DFT results

r²SCAN+rVV10 run on Co₂ZrSi₂ (I4/mmm, #139), +1.5% (100) biaxial strain finished: density of states within about 0.2 eV of the Fermi level = 0.446 states/eV per atom
optB88-vdW run on Y₄SeO₂ (R3̄m, #166), +1% (112̄0) biaxial strain finished: density of states within about 0.2 eV of the Fermi level = 0.507 states/eV per atom
HSE06 run on TiPt2Al5 (I4/mmm), +2.4% uniaxial strain along [100] finished: volume = 15 Å³/atom
PBEsol+DMFT run on AgNi₃Sn₃ (Cm, #8) finished: largest lasting moment of a d shell in the paramagnet = 0.050 μB, largest instantaneous moment of a d shell = 0.961 μB, mass enhancement of the quasiparticles = 1.208
r2SCAN run on PdNiAu₆ (I4/mmm, #139) finished: energy of formation = 0.0 eV/atom
PBEsol run on AgTaO3 (Pm-3m) finished: bulk modulus = 222 GPa
r2SCAN run on V₃NP (I4/mcm, #140) finished: density = 5.798 g/cm³, mean distance to the nearest neighbour = 2.067 Å, lattice constant a = 5.264 Å, lattice constant c = 8.177 Å, mean distance from the V site to its 2 nearest neighbours = 1.995 Å
HSEsol run on ScBiO3 (Cc), at 2.5 GPa finished: calculated band gap = 3.6 eV
r2SCAN run on LaAlS₃ (Pm3̄m, #221) finished: energy of formation = -1.7 eV/atom
PET-OMat-S (machine-learned potential) run on Nb₃Sn₂ (P4/mbm, #127) finished: energy of formation = 0.1 eV/atom
r2SCAN run on CaLa₂RhO₆ (R3̄, #148), (0001) biaxial strain, ε∥ = -2.25%, ε⊥ = 0 (remark: doubtful) finished: energy relative to the unstrained cell = 15.01 meV/atom
rigid-ion Morse (force field) run on BaFe₄O₇ (P6₃/m, #176), +1.5% uniaxial strain parallel to [11̄00] (remark: not the ground state) finished: volume = 13 Å³/atom; vs experiment: unstrained BaFe4O7 (P63/m): volume 13.27 Å³/atom (diffraction)
revTPSS run on Ca4SnGeTe6 (C2/m) (remark: doubtful) finished: mean electron mass = 0.13 m_e
PBEsol run on RbLiWO₄ (P6₃, #173) finished: lowest optical phonon at the zone centre (negative if imaginary) = 23.94 cm⁻¹, mean electronic relative permittivity = 2.604, long-wavelength refractive index (mean over directions) = 1.614, birefringence (extraordinary less ordinary index) = 0.002
vdW-DF3-opt1 run on NbWMn₄ (P3̄m1, #164), +1% (0001) biaxial strain (remark: doubtful: the average over energy may be far from the value at the Fermi level itself, and can even change the other way) finished: density of states within about 0.4 eV of the Fermi level = 1.410 states/eV per atom
r²SCAN+SOC run on Cd4SnTe5 (R-3m) (remark: doubtful: it includes the strain energy of another functional's geometry) finished: energy of formation = -0.4 eV/atom
WC run on Cd₂PtO₄ (Cmmm, #65) finished: shear modulus (Hill average) = 47.23 GPa, Young's modulus (Hill average) = 125.9 GPa, Poisson's ratio (Hill average) = 0.333, longitudinal speed of sound in a polycrystal = 4.790 km/s, transverse speed of sound in a polycrystal = 2.398 km/s
HSE06 run on Ca₄ZnTe₄S (Immm, #71) finished: calculated band gap = 1.6 eV
r2SCAN run on BaSrPb (P4/nmm, #129) finished: hole mass (harmonic mean over directions) = 0.198 m_e, shear modulus (Hill average) = 12.81 GPa, Young's modulus (Hill average) = 32.32 GPa, elastic constant C11 = 43.25 GPa, elastic constant C12 = 4.30 GPa
PET-OMAD-S (machine-learned potential) run on YZn₂In (Cmcm, #63) finished: volume = 20 Å³/atom
MACE-MPA-0 (machine-learned potential) run on AgCu₃Al₈ (C222, #21) finished: energy of formation = -0.1 eV/atom
WC run on LiAg2TaSe4 (P-42m) finished: volume = 29 Å³/atom
PBEsol run on Hg₃WN₄ (I4̄2m, #121) finished: volume = 16 Å³/atom
LDA run on AgAlGeSe₄ (I4̄, #82) finished: elastic Debye temperature = 226.4 K
SevenNet-l3i5 (machine-learned potential) run on Hf6HgBi2 (P-62m) (remark: doubtful: it relaxed to a cell whose proportions differ from the given one's by over 8%) finished: shear modulus (Hill average) = 25.24 GPa, Young's modulus (Hill average) = 70.57 GPa, elastic constant C11 = 140.8 GPa, elastic constant C12 = 106.1 GPa, elastic constant C13 = 102.2 GPa, elastic constant C33 = 135.0 GPa
r²SCAN+D3(BJ) run on VW3S2Se6 (P-6m2) (remark: doubtful: it includes the strain energy of another functional's geometry) finished: energy of formation = -0.8 eV/atom
r2SCAN run on CdAlSbSe (R3m) finished: energy of formation = -0.5 eV/atom
r2SCAN run on FeIrPdGa (F4̄3m, #216) finished: volume = 14 Å³/atom
PBEsol run on PbSiGe₂ (Pmm2, #25) finished: lowest optical phonon at the zone centre (negative if imaginary) = 35.55 cm⁻¹
OFR2 run on ZrCuGa (P6₃/mmc, #194) finished: volume = 16 Å³/atom
PET-OMat-S (machine-learned potential) run on K₂SrCd₂Te₄ (C2/m, #12), -2.4% (010) biaxial strain finished: volume = 36 Å³/atom
r2SCAN run on hexagonal WSi₂ (P6₂22, #180), under uniaxial strain of +1.6% in the [11̄00] direction, other dimensions fixed finished: mean distance to the nearest neighbour = 2.566 Å, shortest distance from W to its first shell of neighbours = 2.579 Å, longest distance from W to its first shell of neighbours = 2.716 Å